Q: What does DFT-r2SCAN give for rhombohedral LiGe3SbTe5 [R3m]?
A: The atomic volume is 28.1 Å3/atom.

Q: What does DFT-r2SCAN give for rhombohedral scandium sulfate [R-3]?
A: The atomic volume is 14.6 Å3/atom.
Measurements on Sc2(SO4)3 (R-3c) find a volume of 14.46 Å³/atom (diffraction).

Task: estimate the DFT-r2SCAN result for YMg2In3 [Cmmm].
Answer: atomic volume 23.5 Å3/atom

Q: What does DFT-r2SCAN give for trigonal Sr2Cd6In [P-3m1]?
A: The atomic volume is 26.4 Å3/atom.

Q: What does DFT-HSE06 give for orthorhombic Hf2ZrN4 [Cmcm]?
A: The atomic volume is 11.9 Å3/atom.

Q: What does r2SCAN+rVV10 give for tetragonal lanthanum platinum borocarbide [I4/mmm]?
A: The atomic volume is 13.4 Å3/atom.

Task: estimate the DFT-r2SCAN result for ZrNi4Pt [F-43m].
Answer: atomic volume 12.7 Å3/atom

Q: What does DFT-r2SCAN give for tetragonal BeAl2SiN4 [I-42m]?
A: The atomic volume is 9.4 Å3/atom.